DFT results

Compound & Space group & Case & Functional & Remark & Result & measured \\
\hline
CdZnCr₂Hf₄ & Pmmm, No. 47 & 1 + 1 superlattice & DFT-r2SCAN & - & average distance between Cd and its 14 nearest neighbours 3.129 angstrom & - \\
Cu₂SnIn & P6̄m2, No. 187 & 3 + 3 superlattice & PET-OMAD-S (machine-learned potential) & - & atomic volume 18.2 Å^3/atom & - \\
GeIBr & P-3m1 & 4 + 4 superlattice & rev-vdW-DF2 & - & atomic volume 32.6 Å^3/atom & - \\
In₂RhLa & Cmcm, No. 63 & - & DFT-r2SCAN & - & a 4.559 angstrom; lattice constant b 10.14 angstrom; c-axis lattice parameter 8.050 angstrom; crystal density 8.415 g cm⁻³; average nearest-neighbor distance 2.750 angstrom; mean nearest-neighbour distance of La 2.667 angstrom & a = 4.482, b = 10.257, c = 7.951 Å (diffraction, on the paper's own axes) \\
Sn₃Te & P4/mmm, No. 123 & - & DFT (LDA) & - & calculated energy gap 0.00 eV & - \\
Si₂SnGe & P4̄m2, No. 115 & 2 + 2 superlattice & DFT-r2SCAN & - & VRH shear modulus G 50.68 GPa; Young's modulus E in the Hill approximation 123.3 GPa; νH 0.217; estimated Vickers hardness (empirical correlation) 7.652 GPa; aggregate compressional wave velocity VP 5.742 km/s; transverse elastic wave velocity in the polycrystal 3.452 km/s & - \\
Al₂Co₂SiGe & P4mm, No. 99 & 1 + 1 superlattice & SOGGA11 & - & spin polarization near EF 7.64 % & - \\
FePtCo2Mn4Pd4 & P1 & 2 + 2 superlattice & DFT-r2SCAN & not the ground state & heat of formation -0.21 eV atom⁻¹ & - \\